SnGe3Si8 (P3m1, No. 156) | SevenNet-l3i5 (machine-learned potential) | elastic constant C44: 34.99 GPa
Rb4Cr5O12 (P1, No. 1) | r2SCAN meta-GGA | magnetization M: 0.48 μ_B/atom
Cd2STe (R3m, No. 160) | PET-OMat-S (machine-learned potential) | arithmetic mean of the Voigt and Reuss shear moduli: 12.27 GPa | VRH Young's modulus: 33.52 GPa | elastic constant C11: 63.52 GPa | elastic constant C12: 30.86 GPa | elastic constant C13: 28.49 GPa | elastic constant C33: 70.76 GPa
LaYAl2O6 (R32, No. 155), uniaxially strained by +1.2% along [11-20] | DFT (PBEsol) (remark: without LO-TO splitting) | highest-frequency Γ mode without LO–TO splitting: 743 cm^-1
gallium(II) sulfide (P-6m2, No. 187), biaxially strained by +3% in the (0001) plane | CHGNet 0.3.0+D3(BJ) (machine-learned potential) | cell volume per atom: 21.6 Å3/atom [experimental value: unstrained GaS (P63/mmc): volume 21.57 Å³/atom (diffraction)]
GeSi3O8 (C2/m, No. 12), biaxially strained by -1% in the (100) plane | DFT (PBEsol) | longest O bond length in the first coordination shell: 1.896 Å | ε_zz (z normal to the (100) plane): 1.000 %
CsRbMgSe2 (P-4m2, No. 115) | DFT (PBEsol) | wavenumber of the lowest-lying optical phonon at the Brillouin zone centre (negative if imaginary): 46.32 cm^-1 | ⟨ε_∞⟩: 4.675 | directionally averaged long-wavelength refractive index: 2.162
LuNiSn (Pnma, No. 62) | DFT (PBE) | length of lattice vector a: 6.964 Å | unit-cell parameter b: 4.403 Å | c-axis lattice parameter: 7.627 Å [experimental value: c = 7.601 Å (polycrystal, Debye-Scherrer X-ray diffraction, on the paper's own axes)]
ruthenium monosilicide (P63/mmc, No. 194), starting from the NiAs-type structure | DFT (PBEsol) | cell volume per atom: 14.0 Å3/atom
Dy10FeGa3 (P63/mmc, No. 194) | DFT (PBE) | length of lattice vector a: 9.465 Å | c-axis lattice parameter: 9.436 Å
HfZr3O8 (P-4m2), -1% uniaxial strain along [001] | DFT (PBE) | length of lattice vector a: 3.620 Å | c-axis lattice parameter: 10.44 Å | ρ: 7.042 g/cc | average nearest-neighbor distance: 2.080 Å | shortest O–neighbor distance in the first coordination shell: 2.077 Å | longest O bond length in the first coordination shell: 2.083 Å
NbSnS4, nanosheet | WC (remark: doubtful: it includes the strain energy of another functional's geometry) | heat of formation: -0.69 eV atom⁻¹
Mg2HgO3 (Immm, No. 71) | SevenNet-l3i5 (machine-learned potential) | K_0: 144 GPa
potassium hexachloroniobate(V) (F-43m, No. 216), biaxially strained by +2.4% in the (001) plane | GW (G0W0@PBE) | calculated band gap: 4.17 eV
MnCoCl2Br2 (C2/m, No. 12) | r2SCAN0 (remark: not the ground state) | magnetization M: 1.33 μ_B/atom
Rb2PbClF6 (Fm-3m, No. 225), at the lattice parameters of Cs2PbClF6 | DFT (PBEsol) | calculated band gap: 0.00 eV
BaCaW2O8 (I-4, No. 82), at p = 15 GPa | SCAN | hole eff. mass (directional harmonic avg.): 1.661 m0
Fe6GaSn (P-6m2), no spin | DFT (PBE) (remark: doubtful: it includes the strain energy of another functional's geometry) | ΔE relative to the FM-initialized calculation: 429.5 meV per Fe atom
NaMnCu2F7 (C2/c, No. 15) | PBE+U | largest single-site spin moment (m_max): 4.650 μB
LaCuGe (P63/mmc, No. 194), at the lattice parameters of LaCuSn | rSCAN | calculated band gap: 0.00 eV
ReMoTe4, sheet | DFT (PBEsol) (remark: doubtful: it includes the strain energy of another functional's geometry) | heat of formation: -0.06 eV atom⁻¹
Ba2TiMoO6 (Fm-3m, No. 225) | DFT-LDA | cell volume per atom: 12.4 Å3/atom
MgZnO2 (R-3m, No. 166) | PET-MAD-S 1.6 (machine-learned potential) | K_0: 170 GPa
CoIr2NiSi4 (Pm, No. 6), at p = 12 GPa | MACE-MPA-0 (machine-learned potential) (remark: doubtful: it relaxed to a cell whose proportions differ from the given one's by over 8%) | cell volume per atom: 12.5 Å3/atom